crystal & space group & case & method & remark & result & measured \\
\hline
IrPdZnGa & F$\bar{4}$3m & - & HSE06 & doubtful: it includes the strain energy of another functional's geometry & E$_{f}$ -0.6 eV atom⁻¹ & - \\
SrAg$_{2}$S$_{2}$ & I4/mmm & - & r2SCAN & doubtful & hole effective mass (harmonic mean over directions) 0.674 m_e & - \\
Ag2SrCdCl6 & R3 & - & r2SCAN & doubtful & hole effective mass (harmonic mean over directions) 1.860 m_e & - \\
BP & P$\bar{6}$m2 & -3% uniaxial strain along [1-100] & HISS & - & calculated band gap 1.2 eV & unstrained BP (sphalerite): band gap 2.1 eV (298 K, approximate) \\
AcF2I & P-3m1 & -1.6% uniaxial strain along [1-100] & rVV10 & - & lowest q = 0 optical phonon frequency ν$_{opt}$ (minus sign if imaginary) 34.26 cm⁻¹ & - \\
BaPd2Sn2 & C2/m & - & GAM & - & DOS within ~0.2 eV of E$_{F}$ 0.538 states/eV per atom & - \\
ordered Cd$_{0.5}$Hg$_{0.5}$S$_{0.25}$Se$_{0.25}$Te$_{0.5}$ & Amm2, No. 38 & - & SCAN & doubtful: it includes the strain energy of another functional's geometry & E$_{f}$ -0.4 eV atom⁻¹ & - \\
CaMoO4 & P2/c & - & DD-PBE0+SOC & - & calculated direct band gap 5.197 eV & CaMoO4 (tetragonal scheelite, I41/a): band gap 3.79 eV (powder, UV-vis diffuse reflectance) \\
SrMgAuAg & R3m & - & MACE-MPA-0 (machine-learned potential) & - & E$_{f}$ -0.5 eV atom⁻¹ & - \\
Sc3SiO & P4/mbm & - & MACE-MPA-0 (machine-learned potential) & - & Hill-averaged shear modulus G$_{H}$ 53.96 GPa; Hill Young's modulus E$_{H}$ 138.2 GPa; C$_{11}$ 172.7 GPa; C$_{12}$ 54.72 GPa; C$_{13}$ 78.73 GPa; C$_{33}$ 179.7 GPa & - \\
SrAs$_{2}$ & P2$_{1}$/m & - & PBEsol & - & lowest q = 0 optical phonon frequency ν$_{opt}$ (minus sign if imaginary) 59.77 cm⁻¹ & - \\
TaNb$_{2}$CN$_{2}$ & Amm2 & - & LAK & doubtful: it includes the strain energy of another functional's geometry & E$_{f}$ -0.9 eV atom⁻¹ & - \\
CdIn$_{2}$GeAs$_{4}$ & I$\bar{4}$2m & - & PET-OMAD-S (machine-learned potential) & - & bulk modulus 56 GPa & - \\
SrTe & P6$_{3}$/mmc & +1.2% uniaxial strain along [11-20] & HSE06 & - & calculated direct band gap 2.911 eV & unstrained SrTe (Fm-3m): smallest direct gap 3.6 eV (optical spectroscopy) \\
LiHfIrSn & F$\bar{4}$3m & - & PBEsol & - & static relative permittivity 26 & - \\
SrCaMgTe$_{3}$ & C2/c & - & CAM-B3LYP & - & θ$_{D}$ from elastic constants 234.8 K & - \\
CdHgZn$_{2}$O$_{4}$ & R3m & - & PBEsol & without LO-TO splitting & maximum zone-center phonon frequency (no LO-TO splitting) 558 cm⁻¹ & - \\
half-Heusler MnCoTe & - & -3% uniaxial strain along [111] & HSE06 & - & net spin moment 1.3 Bohr magnetons per atom & - \\
K$_{2}$CaZrS$_{4}$ & P2/m & - & PET-OMat-S (machine-learned potential) & without LO-TO splitting & maximum zone-center phonon frequency (no LO-TO splitting) 300 cm⁻¹ & - \\
MnAgZnIn & P4mm & - & LDA & doubtful: it relaxed to a cell whose proportions differ from the given one's by over 8% & E$_{f}$ 0.1 eV atom⁻¹ & - \\
ZnAl$_{2}$SnN$_{4}$ & Pm & - & r2SCAN & - & V/N 12 Å³ per atom & - \\
LaSi$_{2}$TaO$_{8}$ & I$\bar{4}$ & - & HSE06 & - & calculated band gap 4.7 eV & - \\
antiperovskite Mg$_{3}$NSb & - & - & PET-OMAD-S (machine-learned potential) & - & E$_{f}$ -0.7 eV atom⁻¹ & - \\
VFeIrPt & Pmmm & - & PBEsol & doubtful & net spin moment 0.4 Bohr magnetons per atom & - \\
Nb$_{3}$FeRh$_{2}$ & P4/mmm & - & PBEsol+DMFT & - & maximum long-time d-shell magnetic moment in the paramagnetic phase 0.567 Bohr magnetons; instantaneous d-shell moment (maximum over sites) 1.831 Bohr magnetons; quasi-particle mass in units of the bare band mass 1.347 & - \\
NbOsSb & F-43m & - & PET-OMat-S (machine-learned potential) & - & E$_{f}$ -0.3 eV atom⁻¹ & - \\
TiSnS2Se2 & P1 & - & optB88-vdW & - & DOS within ~0.4 eV of E$_{F}$ 0.287 states/eV per atom & - \\
NaBC & P$\bar{6}$m2 & - & PET-OMat-S (machine-learned potential) & - & V/N 10 Å³ per atom & - \\
ordered HgS$_{0.75}$Te$_{0.25}$ & R3m & - & Stillinger-Weber (force field) & - & bulk modulus 60 GPa & - \\
Co$_{2}$Fe$_{3}$ & C2/m & -2.4% biaxial strain in the (001) plane & PBEsol & - & V/N 11 Å³ per atom & - \\
Ta$_{5}$Co & P2/m & - & rev-vdW-DF2 & - & calculated band gap 0.0 eV & - \\
Pb$_{2}$SiGe$_{2}$ & Cm & - & HSE06 & - & E$_{f}$ 0.3 eV atom⁻¹ & - \\